Calculated properties

compound, space group, system, measured, functional, remark, result
AuBaGaNi, #160, -, -, GAM, -, calculated band gap E_g 0.0 eV
zinc-blende GaN, #216, -, highest zone-centre phonon 552 cm⁻¹, r²SCAN, without LO-TO splitting, maximum zone-center phonon frequency (no LO-TO splitting) 551 cm-1
H3KNa2, #71, -, -, r2SCAN+D4, -, average ε_∞ 2.728; polarization-averaged long-wavelength refractive index 1.652
BCu2Se4Tl, #82, -, -, HSE, -, hole conductivity effective mass (directional harmonic mean) 0.228 m₀; alloy formation enthalpy from the I-42d parent compounds CuBSe2 and CuTlSe2 25.05 meV atom⁻¹
AlCuNiZr, #164, -, -, WC, -, density of states N(E) averaged over approximately E_F ± 0.2 eV 0.532 states/eV per atom; total-energy difference E − E_F-43m -0.78 meV atom⁻¹
CsAlTe2, C2/c, -, -, PET-OMat-S (machine-learned potential), -, E_f -0.9 eV atom⁻¹
MgCd3SeTe3, Pmm2, -, -, r²SCAN, without LO-TO splitting, maximum zone-center phonon frequency (no LO-TO splitting) 266 cm-1
LaSnC, P4/nmm, -, -, HSE, -, lowest optical-branch frequency at the BZ center (negative for an imaginary mode) -212.2 cm-1
ZnPbF6, R-3, -, -, r2SCAN+SOC, -, calculated band gap E_g 2.6 eV
RuTi2, #164, -, -, GGA-PBEsol, -, E_f -0.5 eV atom⁻¹
CdPt2Si2, C2/m, -, -, GGA-PBEsol, without LO-TO splitting, maximum zone-center phonon frequency (no LO-TO splitting) 409 cm-1
Pd9InSb2, P-3m1, +6.75% shear strain between [0001] and [1-100], -, r2SCAN+SOC, -, calculated band gap E_g 0.0 eV
Ba2N, #129, on the lattice of Ba2O, -, optPBE-vdW, -, density of states N(E) averaged over approximately E_F ± 0.2 eV 0.663 states/eV per atom
MoPt3, #123, -, -, GGA-PBEsol, -, E_f -0.3 eV atom⁻¹
AgSc4Zn, #123, -, -, MACE-MPA-0 (machine-learned potential), -, elastic constant C44 47.87 GPa; Hill-averaged Poisson ratio 0.272; longitudinal wave velocity of the polycrystalline aggregate 4.479 km s⁻¹; transverse sound velocity v_t of the polycrystalline aggregate 2.506 km s⁻¹; Debye temperature from elastic constants 298.1 K
MgSe3TeZn3, #38, -, -, DFT-LDA, -, volume per atom 24 A^3/atom
ZrNi2Cu3, P6/mmm, -, -, PET-OMat-S (machine-learned potential), -, lowest optical-branch frequency at the BZ center (negative for an imaginary mode) 14.57 cm-1
Cu2GaP4Sn, #82, on the lattice of Cu2SnSiP4, -, GGA-PBEsol, -, calculated band gap E_g 0.0 eV
MoNbTiZn, #99, -, -, N12, -, volume per atom 16 A^3/atom
TiGe, P-6m2, -, -, rev-vdW-DF2+SOC, -, magnetization M 0.5 μ_B/atom
BaBiHgRb, #216, -, -, WC, -, average electron effective mass 0.16 m₀
1T-VSe2, P-3m1, "+1.6% biaxial strain in the (0001) plane, other dimensions held", -, HSE06+D3(BJ), -, calculated band gap E_g 0.0 eV
Cd2GeSiSr2, #99, on the lattice of Sr2Mg2SiGe, -, HSE, -, density of states N(E) averaged over approximately E_F ± 0.2 eV 0.159 states/eV per atom
B4TaV, #191, on the lattice of ScVB4, -, r²SCAN, -, average nearest-neighbor distance 1.971 Å; average of the 12 shortest interatomic distances from the Ta site 2.468 Å